Simulation summary

compound & space group & experiment & functional & result \\
\hline
complex of NV⁻ and a side-position Ge impurity in diamond at an applied strain of (+2, +2, +2)% & - & - & ΔSCF r2SCAN & zero-phonon line 1.696 eV \\
AgMg2InTe4 & Pc & - & r2SCAN & magnetic moment 0.00 μ_B/atom \\
Y$_{2}$O$_{3}$ containing an isolated tin atom at chemical potential Δμ(O) = −3 eV & - & - & VASP (HSE06 single points, Freysoldt) & trap depth of the first electron 1.35 eV; first-electron relaxation energy 1.42 eV; optical depth of the first trapped electron 2.77 eV; E$_{bind}$ 0.000 eV \\
chalcopyrite zinc silicon arsenide & - & - & r2SCAN+rVV10 & magnetic moment 0.00 μ_B/atom \\
NaMgCl$_{3}$ & R-3 & - & DD-RSH-CAM & calculated band-gap energy 9.10 eV \\
α-PbO2-type germanium dioxide & Pbcn & GeO2 (rutile, P42/mnm): band gap 4.68 eV & r2SCAN & calculated smallest direct gap 2.81 eV \\
Na-doped SnO (10^17 cm⁻³) grown at 280 °C with an anion share of 1 & - & - & our DFT code (r2SCAN) & log10 p (cm^-3) 19.35; acceptor binding energy 0.0606 eV; decimal logarithm of the solubility in atoms per cubic centimetre 19.03; thermodynamic supersaturation -0.244 eV \\
W Σ5(310) GB with both B and C & - & - & VASP (PBEsol) & embrittling potency ΔE$_{emb}$ -0.480 eV per solute \\
sodium zinc arsenate (NaZnAsO$_{4}$) & P6$_{3}$ & - & HSE06+D3 & calculated band-gap energy 5.11 eV \\
TiMoS & P4/nmm & - & rev-vdW-DF2 & cell volume per atom 15.8 Å3/atom \\
cadmium chloride (CdCl$_{2}$) & C2/m & CdCl2 (R-3m): volume 24.94 Å³/atom (diffraction) & r2SCAN+D4 & cell volume per atom 26.0 Å3/atom \\
ordered Rb$_{1.5}$Na$_{0.5}$WO$_{4}$ & P-3m1 & - & r2SCAN & magnetic moment 0.00 μ_B/atom \\